DFT results

[r2SCAN+U+rVV10] K2CdMnCl6 [Fm-3m]: electron DOS mass m_de = 0.35 m_e, electron effective density of states (Nc) at 300 K = 5.1e+18 cm⁻³, energy separation to the next conduction band of the same spin = 1.15 eV, effective mass of holes = 0.69 m_e, density-of-states mass m_d* for holes = 1.5 m_e, valence-band effective DOS at 300 K = 4.8e+19 cm⁻³
[DFT (r2SCAN)] Cs2TiP4O13 [P-1, triclinic]: electron DOS mass m_de = 11 m_e, electron effective density of states (Nc) at 300 K = 9.7e+20 cm⁻³, energy difference between the first and second conduction bands = 0.00 eV, density-of-states mass m_d* for holes = 26 m_e, valence-band effective DOS at 300 K = 3.3e+21 cm⁻³, energy separation ΔE to the next valence band = 0.00 eV
[r2SCAN+rVV10] C15H12N4O2 [P-1]: electron DOS mass m_de = 8.6 m_e, electron effective density of states (Nc) at 300 K = 6.4e+20 cm⁻³, energy difference between the first and second conduction bands = 0.07 eV, effective mass of holes = 14 m_e, density-of-states mass m_d* for holes = 10 m_e, valence-band effective DOS at 300 K = 8.5e+20 cm⁻³
[DFT (r2SCAN)] DyErAg2O4 [P-3m1, trigonal]: electron DOS mass m_de = 0.63 m_e, electron effective density of states (Nc) at 300 K = 1.3e+19 cm⁻³, energy difference between the first and second conduction bands = 1.11 eV, effective mass of holes = 2.4 m_e, density-of-states mass m_d* for holes = 12 m_e, valence-band effective DOS at 300 K = 9.9e+20 cm⁻³
[r2SCAN+rVV10] TlSrSeCl [R3m, rhombohedral]: electron DOS mass m_de = 0.33 m_e, electron effective density of states (Nc) at 300 K = 4.7e+18 cm⁻³, energy difference between the first and second conduction bands = 2.09 eV, effective mass of holes = 1.1 m_e, density-of-states mass m_d* for holes = 1.3 m_e, valence-band effective DOS at 300 K = 3.8e+19 cm⁻³
[DFT (r2SCAN)] Rb2Li2ZrO4 [C2/m, monoclinic]: electron DOS mass m_de = 1.5 m_e, electron effective density of states (Nc) at 300 K = 4.6e+19 cm⁻³, energy difference between the first and second conduction bands = 0.95 eV, effective mass of holes = 3.0 m_e, density-of-states mass m_d* for holes = 3.1 m_e, valence-band effective DOS at 300 K = 1.4e+20 cm⁻³
[r2SCAN+rVV10] C26H26O8 [P-1]: electron DOS mass m_de = 6.0 m_e, electron effective density of states (Nc) at 300 K = 3.7e+20 cm⁻³, energy difference between the first and second conduction bands = 0.44 eV, effective mass of holes = 26 m_e, density-of-states mass m_d* for holes = 11 m_e, valence-band effective DOS at 300 K = 9.3e+20 cm⁻³
[r2SCAN+rVV10] KMgZnCl5 [C2/c, monoclinic]: electron DOS mass m_de = 0.43 m_e, electron effective density of states (Nc) at 300 K = 7e+18 cm⁻³, energy difference between the first and second conduction bands = 0.78 eV, effective mass of holes = 4.0 m_e, density-of-states mass m_d* for holes = 8.3 m_e, valence-band effective DOS at 300 K = 6e+20 cm⁻³
[r2SCAN+U+rVV10] W2OF8 [P2/c, monoclinic]: electron DOS mass m_de = 22 m_e, electron effective density of states (Nc) at 300 K = 2.7e+21 cm⁻³, energy separation to the next conduction band of the same spin = 0.00 eV, density-of-states mass m_d* for holes = 22 m_e, valence-band effective DOS at 300 K = 2.5e+21 cm⁻³, energy separation to the next valence band of the same spin = 0.00 eV
[r2SCAN+rVV10] C16H18BrNO2 [P21, monoclinic]: electron DOS mass m_de = 4.8 m_e, electron effective density of states (Nc) at 300 K = 2.6e+20 cm⁻³, energy difference between the first and second conduction bands = 0.00 eV, effective mass of holes = 24 m_e, density-of-states mass m_d* for holes = 12 m_e, valence-band effective DOS at 300 K = 9.9e+20 cm⁻³
[DFT (r2SCAN)] LiCaOCl [P63mc, hexagonal]: electron DOS mass m_de = 0.47 m_e, electron effective density of states (Nc) at 300 K = 8e+18 cm⁻³, energy difference between the first and second conduction bands = 0.98 eV, effective mass of holes = 8.3 m_e, density-of-states mass m_d* for holes = 21 m_e, valence-band effective DOS at 300 K = 2.5e+21 cm⁻³
[DFT (r2SCAN)] Y2Ag2US6 [C2/m]: electron DOS mass m_de = 3.2 m_e, electron effective density of states (Nc) at 300 K = 1.4e+20 cm⁻³, energy separation to the next conduction band of the same spin = 0.23 eV, spin splitting between the conduction band edges = 0.48 eV, effective mass of holes = 8.0 m_e, density-of-states mass m_d* for holes = 4.7 m_e
[r2SCAN+U] TlBi2NiO6 [R3]: electron DOS mass m_de = 1.3 m_e, electron effective density of states (Nc) at 300 K = 3.6e+19 cm⁻³, energy separation to the next conduction band of the same spin = 2.03 eV, spin splitting between the conduction band edges = 1.89 eV, effective mass of holes = 4.9 m_e, density-of-states mass m_d* for holes = 9.5 m_e
[r2SCAN+rVV10] SrLa2Se4 [Pnma]: electron DOS mass m_de = 0.67 m_e, electron effective density of states (Nc) at 300 K = 1.4e+19 cm⁻³, energy difference between the first and second conduction bands = 0.21 eV, effective mass of holes = 1.1 m_e, density-of-states mass m_d* for holes = 1.2 m_e, valence-band effective DOS at 300 K = 3.4e+19 cm⁻³
[DFT (r2SCAN)] Rb2OsF8 [Imm2, orthorhombic]: electron DOS mass m_de = 12 m_e, electron effective density of states (Nc) at 300 K = 1e+21 cm⁻³, energy difference between the first and second conduction bands = 0.02 eV, effective mass of holes = 13 m_e, density-of-states mass m_d* for holes = 14 m_e, valence-band effective DOS at 300 K = 1.3e+21 cm⁻³
[r2SCAN+rVV10] C11H9F2N3O2 [P21, monoclinic]: electron DOS mass m_de = 31 m_e, electron effective density of states (Nc) at 300 K = 4.3e+21 cm⁻³, energy difference between the first and second conduction bands = 0.00 eV, effective mass of holes = 15 m_e, density-of-states mass m_d* for holes = 20 m_e, valence-band effective DOS at 300 K = 2.2e+21 cm⁻³
[DFT (r2SCAN)] BaSm2Ti3O10 [Cmcm, orthorhombic]: electron DOS mass m_de = 1.3 m_e, electron effective density of states (Nc) at 300 K = 3.6e+19 cm⁻³, energy difference between the first and second conduction bands = 0.31 eV, effective mass of holes = 1.7 m_e, density-of-states mass m_d* for holes = 3.0 m_e, valence-band effective DOS at 300 K = 1.3e+20 cm⁻³
[r2SCAN+rVV10] K2Y2PaSe6 [C2/m, monoclinic]: electron DOS mass m_de = 2.3 m_e, electron effective density of states (Nc) at 300 K = 8.7e+19 cm⁻³, energy separation to the next conduction band of the same spin = 0.01 eV, spin splitting between the conduction band edges = 0.10 eV, density-of-states mass m_d* for holes = 14 m_e, valence-band effective DOS at 300 K = 1.3e+21 cm⁻³
[DFT (r2SCAN)] Ca3C3Br2 [Cmcm, orthorhombic]: electron DOS mass m_de = 0.74 m_e, electron effective density of states (Nc) at 300 K = 1.6e+19 cm⁻³, energy difference between the first and second conduction bands = 0.56 eV, effective mass of holes = 1.9 m_e, density-of-states mass m_d* for holes = 2.6 m_e, valence-band effective DOS at 300 K = 1e+20 cm⁻³
[r2SCAN+rVV10] FrAu2As [Cmcm, orthorhombic]: electron DOS mass m_de = 0.47 m_e, electron effective density of states (Nc) at 300 K = 8.1e+18 cm⁻³, energy difference between the first and second conduction bands = 0.13 eV, effective mass of holes = 0.63 m_e, density-of-states mass m_d* for holes = 2.3 m_e, valence-band effective DOS at 300 K = 9e+19 cm⁻³
[r2SCAN+rVV10] C5H8O7P2S2 [C2/c, monoclinic]: electron DOS mass m_de = 13 m_e, electron effective density of states (Nc) at 300 K = 1.1e+21 cm⁻³, energy difference between the first and second conduction bands = 0.03 eV, effective mass of holes = 3.2 m_e, density-of-states mass m_d* for holes = 3.4 m_e, valence-band effective DOS at 300 K = 1.6e+20 cm⁻³
[r2SCAN+U+rVV10] Tl5MnCl8 [Cmmm, orthorhombic]: electron DOS mass m_de = 10 m_e, electron effective density of states (Nc) at 300 K = 8.5e+20 cm⁻³, energy separation to the next conduction band of the same spin = 2.57 eV, effective mass of holes = 0.80 m_e, density-of-states mass m_d* for holes = 1.6 m_e, valence-band effective DOS at 300 K = 5.3e+19 cm⁻³
[DFT (r2SCAN)] Na2AgCuF6 [P21/c, monoclinic]: electron DOS mass m_de = 7.7 m_e, electron effective density of states (Nc) at 300 K = 5.3e+20 cm⁻³, energy separation to the next conduction band of the same spin = 0.00 eV, effective mass of holes = 2.3 m_e, density-of-states mass m_d* for holes = 5.6 m_e, valence-band effective DOS at 300 K = 3.4e+20 cm⁻³
[r2SCAN+rVV10] C13H20N2O5 [C2/c, monoclinic]: electron DOS mass m_de = 2.9 m_e, electron effective density of states (Nc) at 300 K = 1.3e+20 cm⁻³, energy difference between the first and second conduction bands = 0.00 eV, effective mass of holes = 42 m_e, density-of-states mass m_d* for holes = 19 m_e, valence-band effective DOS at 300 K = 2.1e+21 cm⁻³
[DFT (r2SCAN)] CsDyMo2O8 [P2/c, monoclinic]: electron DOS mass m_de = 3.6 m_e, electron effective density of states (Nc) at 300 K = 1.7e+20 cm⁻³, energy difference between the first and second conduction bands = 0.06 eV, effective mass of holes = 3.9 m_e, density-of-states mass m_d* for holes = 5.7 m_e, valence-band effective DOS at 300 K = 3.4e+20 cm⁻³
[DFT (r2SCAN)] SrHfF6 [Cmme]: electron DOS mass m_de = 9.8 m_e, electron effective density of states (Nc) at 300 K = 7.7e+20 cm⁻³, energy difference between the first and second conduction bands = 0.08 eV, effective mass of holes = 3.9 m_e, density-of-states mass m_d* for holes = 4.5 m_e, valence-band effective DOS at 300 K = 2.4e+20 cm⁻³
[r2SCAN+rVV10] FeIn2Se4 [I-42m, tetragonal]: electron DOS mass m_de = 0.26 m_e, electron effective density of states (Nc) at 300 K = 3.3e+18 cm⁻³, energy separation to the next conduction band of the same spin = 0.74 eV, effective mass of holes = 4.9 m_e, density-of-states mass m_d* for holes = 7.2 m_e, valence-band effective DOS at 300 K = 4.9e+20 cm⁻³
[DFT (r2SCAN)] FeSi2 [Cmce]: electron DOS mass m_de = 8.9 m_e, electron effective density of states (Nc) at 300 K = 6.7e+20 cm⁻³, energy difference between the first and second conduction bands = 0.00 eV, effective mass of holes = 0.40 m_e, density-of-states mass m_d* for holes = 0.36 m_e, valence-band effective DOS at 300 K = 5.5e+18 cm⁻³ [observed: hole mass 0.9 m_e (multi-band fit to Udono's measured conductivity)]
[r2SCAN+rVV10] GaAlP2S8 [P222]: electron DOS mass m_de = 5.1 m_e, electron effective density of states (Nc) at 300 K = 2.9e+20 cm⁻³, energy difference between the first and second conduction bands = 0.06 eV, effective mass of holes = 2.1 m_e, density-of-states mass m_d* for holes = 2.1 m_e, valence-band effective DOS at 300 K = 7.5e+19 cm⁻³
[r2SCAN+rVV10] C16H20O2S [P-1, triclinic]: electron DOS mass m_de = 6.7 m_e, electron effective density of states (Nc) at 300 K = 4.4e+20 cm⁻³, energy difference between the first and second conduction bands = 0.00 eV, effective mass of holes = 24 m_e, density-of-states mass m_d* for holes = 14 m_e, valence-band effective DOS at 300 K = 1.4e+21 cm⁻³
[r2SCAN+U] Ca2MnO3(PO4) [Cm, monoclinic]: electron DOS mass m_de = 4.0 m_e, electron effective density of states (Nc) at 300 K = 2e+20 cm⁻³, energy separation to the next conduction band of the same spin = 0.42 eV, effective mass of holes = 33 m_e, density-of-states mass m_d* for holes = 20 m_e, valence-band effective DOS at 300 K = 2.2e+21 cm⁻³
[r2SCAN+rVV10] NaCl-type RaS: electron DOS mass m_de = 1.1 m_e, electron effective density of states (Nc) at 300 K = 2.8e+19 cm⁻³, energy difference between the first and second conduction bands = 3.26 eV, effective mass of holes = 1.0 m_e, density-of-states mass m_d* for holes = 6.5 m_e, valence-band effective DOS at 300 K = 4.2e+20 cm⁻³